Task: estimate the DFT (PBE) result for triclinic Hf7O11N2 in P1, no. 1.
Answer: calculated smallest direct gap 3.70 eV

Experiment gives FeSbSe (P21/c) a density of 7.65 g/cm³ (arsenopyrite type, 298 K, X-ray density).
Q: What does DFT (r2SCAN) give for monoclinic FeSbSe in P21/c, no. 14?
A: The theoretical density is 7.90 g/cm3, the decomposition energy (negative if stable) is 137 meV/atom and the E_coh is 3.38 eV atom⁻¹.

Task: estimate the r2SCANh result for Ba3MgTa2O9 in P-3m1.
Answer: magnetic moment per atom 0.00 μB/atom

Task: estimate the DFT (r2SCAN) result for orthorhombic MgCa5B2N6 in Cmmm, no. 65.
Answer: decomposition energy (negative if stable) 50 meV/atom

Q: What does DFT (r2SCAN) give for monoclinic CeLa2O5 in P21/m, no. 11?
A: The formation enthalpy is -3.69 eV atom⁻¹.

Task: estimate the DFT (PBE) result for tetragonal MnFe2Si in P4/mmm, no. 123.
Answer: theoretical density 7.07 g/cm3, decomposition energy (negative if stable) 81 meV/atom, E_coh 4.82 eV atom⁻¹ and electronic DOS g(EF) 0.88 per eV per atom

Q: What does DFT (r2SCAN) give for tetragonal BeLi3F5 in P-421m, no. 113?
A: The magnetic moment per atom is 0.00 μB/atom.

Q: What does DFT (r2SCAN) give for orthorhombic MgNa2Se2 in Pbcn, no. 60?
A: The theoretical density is 2.93 g/cm3, the decomposition energy (negative if stable) is 18 meV/atom and the E_coh is 3.13 eV atom⁻¹.

Q: What does DFT (PBE) give for Mg4Ag7Ga5 in P-43m?
A: The theoretical density is 6.97 g/cm3, the E_coh is 2.42 eV atom⁻¹ and the electronic DOS g(EF) is 0.22 per eV per atom.

Q: What does DFT (r2SCAN) give for tetragonal Os2LaSi2 in I4/mmm, no. 139?
A: The formation enthalpy is -0.48 eV atom⁻¹.

Task: estimate the DFT (r2SCAN) result for triclinic Mo3S4 in P-1, no. 2.
Answer: magnetic moment per atom 0.11 μB/atom

Task: estimate the DFT (r2SCAN) result for tetragonal MnSr4O6 in I4/mmm, no. 139.
Answer: magnetic moment per atom 0.00 μB/atom

Task: estimate the DFT (PBE) result for orthorhombic Cu2Gd in Imma, no. 74.
Answer: magnetic moment per atom 0.00 μB/atom

Task: estimate the r2SCAN+rVV10 result for orthorhombic TlSbSe2 in Amm2, no. 38.
Answer: formation enthalpy -0.34 eV atom⁻¹

Measurements on CdF2 (cubic fluorite, Fm-3m) find a band gap of 8.0 eV.
Task: estimate the hybrid DFT (HSE06) result for hexagonal CdF2 in P-62m, no. 189.
Answer: calculated energy gap 4.97 eV

Q: What does DD-r2SCANH with spin-orbit coupling give for orthorhombic NbLi2KO4 in Ama2, no. 40?
A: The calculated energy gap is 7.90 eV.

Task: estimate the r2SCAN+D3 result for tetragonal YOBr in P4/nmm, no. 129.
Answer: volume 20.2 Å^3/atom

Q: What does DFT (r2SCAN) give for Dy2RhAg in P4/mmm?
A: The theoretical density is 10.30 g/cm3 and the electronic DOS g(EF) is 0.592 per eV per atom.

Task: estimate the DFT (r2SCAN) result for hexagonal Al2Ni3Hf in P63/mmc, no. 194.
Answer: volume 13.4 Å^3/atom

Task: estimate the rev-vdW-DF2 result for CsAuTe in Pmma.
Answer: magnetic moment per atom 0.00 μB/atom

Task: estimate the hybrid DFT (HSE06) result for orthorhombic TaAlO4 in Cmmm, no. 65.
Answer: calculated energy gap 3.49 eV

Q: What does a Pourbaix diagram (r2SCAN+U, with tabulated energies of ions and oxides) give for monoclinic Mn5O10H2 in Cm, no. 8 (pH: 13)?
A: The thermodynamic driving force for aqueous decomposition at pH 13 and a potential of 1.23 V is 0.02 eV atom⁻¹, the atomic fraction lost to dissolution or gas evolution at pH 13 and 1.23 V (excluding O and H) is 0.0 % and the Pilling–Bedworth ratio for the O-containing solids formed at pH 13 and 1.23 V is 0.9.

Task: estimate the DFT (PBE) result for orthorhombic Au3Tm in Pmmn, no. 59 (remark: 4f moments left out).
Answer: magnetic moment per atom 0.00 μB/atom

Task: estimate the DFT (r2SCAN) result for tetragonal IrCo3Mn2Si2 in P-4m2, no. 115.
Answer: volume 11.6 Å^3/atom